{"compound": "MgAl2H8", "space_group": "P1", "method": "r²SCAN+rVV10", "theoretical electronic band gap [eV]": 3.48}
{"compound": "TeO3", "space_group": "Pnma", "method": "HSE06 hybrid DFT", "theoretical electronic band gap [eV]": 2.86, "measured": "TeO3 (R-3c): optical gap = 3.1 eV (at an unstated temperature, by diffuse reflectance)"}
{"compound": "Ti2InN", "space_group": "P63/mmc", "method": "r2SCAN meta-GGA", "theoretical electronic band gap [eV]": 0.00, "measured": "band gap = 0 eV (Cr2AlC type, a metal, no gap)"}
{"compound": "PbFCl-type barium chloride fluoride", "method": "DD-r²SCANH with spin-orbit coupling", "theoretical electronic band gap [eV]": 8.63}